Simulation summary

Compound; Space group; System; experiment; Functional; Remark; Result
trigonal Ca2BaAs2; P-3m1; -; -; AFQMC on cohesion (with the RPA's size correction); -; "auxiliary-field QMC cohesive energy E_coh 3.586 eV/atom; ratio of the correlation contribution to the total cohesive energy 36 %"
orthorhombic InLa3O6; Cmc21; -; -; HSE06; -; calculated smallest direct gap 4.41 eV
tetragonal NbNiSr2O6; I4/m; -; -; r2SCAN; -; "shear modulus μ 67 GPa; E-modulus 177 GPa"
tetragonal AgPdMg2; P4/mmm; -; -; r2SCAN; -; "density 6.46 g/cm³; signed distance to the hull of all other phases (positive above) 0 meV atom⁻¹; cohesive energy Ec 3.06 eV/atom; Fermi-level density of states 0.32 per eV per atom"
orthorhombic CaNaAsO4; Cmcm; -; -; r2SCAN; -; incompressibility 81 GPa
rhombohedral molybdenum trifluoride; R-3c; -; density 4.64 g/cm³ (VF3 type, rhombohedral, powder, directly observed density, not X-ray); HSE06; -; "calculated smallest direct gap 4.09 eV; density 4.05 g/cm³; signed distance to the hull of all other phases (positive above) -154 meV atom⁻¹"
cubic BiGa8As7; F-43m; -; -; r2SCAN+rVV10; -; incompressibility 69 GPa
orthorhombic Zn2Au4Sc3(120) surface; Amm2; -; -; r2SCAN; -; surface energy per unit area 1.24 J/m²
cubic FeCu6O8; Fm-3m; double counting: following, kelvin: 600; -; PBEsol+DMFT at 600 K; -; spectral weight on magnetic ions normalised to the total at the poorer edge of the DMFT energy gap, assigned 0 if there is no gap or a broad band sets it 0.00 %
beta-ZnNi; Pm-3m; -; -; r2SCAN; the magnetic order is undecided; "maximum magnetic moment on an individual atom 0.21 μB; μ0M 0.10 T; abs((N_↑ − N_↓)/(N_↑ + N_↓)) at EF 11 %; energy advantage of parallel spin alignment over the best alternative arrangement 4 meV per magnetic atom"
orthorhombic Co3FeGe(110) surface; Cmcm; -; -; r2SCAN; -; surface energy per unit area 2.23 J/m²
tetragonal SnBeAg2Se4(103) surface; I-42m; -; -; r2SCAN+rVV10; -; surface energy per unit area 0.52 J/m²
hexagonal lithium niobite; P63/mmc; -; -; HSE06; -; calculated smallest direct gap 2.40 eV
cubic aluminum nitride; F-43m; -; AlN (F-43m): smallest direct gap 5.93 eV (film, spectroscopic ellipsometry); G₀W₀@HSE06; -; "lowest direct HSE06+G0W0 bandgap 6.59 eV; minimum direct gap minus fundamental gap (G0W0 on HSE06) 0.93 eV"
HfZr5N6; P63/mcm; -; -; PBEsol; -; E_form -1.94 eV/atom
hexagonal BiCuCa; P63/mmc; compare: mixture; -; LDA; -; calculated Eg (LDA) 0.00 eV
triclinic scandium thiophosphate; P-1; -; -; HSE06; -; calculated smallest direct gap 2.89 eV
AgBi3S5; C2/m; -; formation enthalpy -323.4 kJ/mol (298 K, EMF); HSE06; -; E_form -0.33 eV/atom
monoclinic Ga4Mn3Ge2; C2; -; -; r2SCAN; -; E_form -0.04 eV/atom
rhombohedral Sc3N2; R-3m; -; -; r2SCAN; -; E_form -1.74 eV/atom
L10 ZnPd; P4/mmm; -; volume 14.06 Å³/atom (diffraction); r2SCAN+rVV10; -; atomic volume 13.8 Å³ per atom
monoclinic InCoHf2(10-1) surface; C2/m; ISPIN = 1; -; r2SCAN; -; surface energy per unit area 1.72 J/m²
orthorhombic bismuth tungstate; Cmce; -; Bi2WO6 (Pca21): volume 13.55 Å³/atom (diffraction); r2SCAN+U; -; atomic volume 13.5 Å³ per atom
orthorhombic InPd2Ba; Pmmn; -; -; LDA; -; E_form -0.63 eV/atom
Cu3Au-type Zn3Mn; -; -; -; r2SCAN; -; incompressibility 95 GPa
low-temperature Al11Mn4; -; -; -; r2SCAN; -; incompressibility 93 GPa
orthorhombic ordered CuTe0.75S0.25(102) surface; Pmn21; -; -; r2SCAN+rVV10; -; surface energy per unit area 0.46 J/m²
triclinic lithium vanadium fluorophosphate; P-1; -; -; HSE06+D3; -; calculated energy gap 3.08 eV
orthorhombic Pd2Ca2Ge; Fdd2; -; -; r2SCAN; -; "density 5.67 g/cm³; signed distance to the hull of all other phases (positive above) -17 meV atom⁻¹; cohesive energy Ec 4.07 eV/atom; Fermi-level density of states 0.23 per eV per atom"
Mg3BiSb; P3m1; -; -; HSE06; -; "calculated smallest direct gap 0.99 eV; calculated band gap including spin-orbit coupling 0.00 eV"
BaGdZn2Ge2; P-3m1; -; -; r2SCAN; -; "shear modulus μ 45.9 GPa; E-modulus 110 GPa"
V2O3; C2/c; -; ordered moment 1.2 μB (monoclinic, for V, neutron diffraction); r2SCAN+U; -; "maximum magnetic moment on an individual atom 1.46 μB; μ0M 0.00 T; energy advantage of parallel spin alignment over the best alternative arrangement -21.6 meV per magnetic atom"